Computed values

When SnGe2SeTe2 in No. 156 is calculated with rVV10 (remark: without LO-TO splitting), the highest Γ-point phonon frequency is 169 cm⁻¹. When Ba2Ag2S2Se in No. 12 (+3% biaxial strain in (001), no Poisson relaxation) is calculated with SevenNet-l3i5 (machine-learned potential) (remark: without LO-TO splitting), the highest Γ-point phonon frequency is 179 cm⁻¹. We ran r2SCAN meta-GGA on SrCdCu4O6 in Pmm2 (+3.6% biaxial strain in the (001) plane) (remark: without LO-TO splitting) and found that its highest Γ-point phonon frequency is 599 cm⁻¹. We ran MACE-MPA-0 (machine-learned potential) on Ga2AlBSb4 in No. 156 (remark: without LO-TO splitting) and found that its highest Γ-point phonon frequency is 448 cm⁻¹. When KZrF5 in Immm is calculated with SG4 (remark: without LO-TO splitting), the highest Γ-point phonon frequency is 590 cm⁻¹. We ran r2SCAN+D3(BJ) on GaTe in R-3m (+0.75% uniaxial strain along [11-20]) (remark: without LO-TO splitting) and found that its highest Γ-point phonon frequency is 290 cm⁻¹. Experiment gives unstrained GaTe (C2/m) a highest zone-centre phonon of 284 cm⁻¹ (Raman scattering). When TaV2 Laves phase in No. 227 is calculated with HISS (remark: without LO-TO splitting), the highest Γ-point phonon frequency is 295 cm⁻¹. We ran GGA-PBEsol on TaSi in No. 62 (remark: without LO-TO splitting) and found that its highest Γ-point phonon frequency is 442 cm⁻¹. We ran PBEsol+SOC on Fr2TlGaCl6 in No. 225 (remark: without LO-TO splitting) and found that its highest Γ-point phonon frequency is 277 cm⁻¹. When PdNiAuIn in No. 47 (-2% isotropic strain within the (001) plane) is calculated with HSE03 (remark: without LO-TO splitting), the highest Γ-point phonon frequency is 206 cm⁻¹. We ran r2SCAN+D3(BJ) on ordered Al0.75Ga0.25P0.5As0.5 in No. 38 (uniaxially strained by -1.6% along [100]) (remark: without LO-TO splitting) and found that its highest Γ-point phonon frequency is 433 cm⁻¹. When Ta3Ru4Cu in Pmmm (+4.5% uniaxial strain along [001]) is calculated with MACE-MPA-0 (machine-learned potential) (remark: without LO-TO splitting), the highest Γ-point phonon frequency is 220 cm⁻¹. When YTi2N3 in No. 139 is calculated with PET-MAD-S 1.6 (machine-learned potential) (remark: without LO-TO splitting), the highest Γ-point phonon frequency is 610 cm⁻¹. When RaSnF6 in No. 148 (at a pressure of 3 GPa) is calculated with r2SCAN+D3(BJ) (remark: without LO-TO splitting), the highest Γ-point phonon frequency is 583 cm⁻¹. We ran r2SCAN+D4 on RbSrTlCl6 in No. 149 (using the CsSrTlCl6 cell parameters) (remark: without LO-TO splitting) and found that its highest Γ-point phonon frequency is 235 cm⁻¹. When Sb4GaNAs4 in No. 82 (using the In4GaNAs4 cell parameters) is calculated with PET-OMAD-S (machine-learned potential) (remark: without LO-TO splitting), the highest Γ-point phonon frequency is 344 cm⁻¹.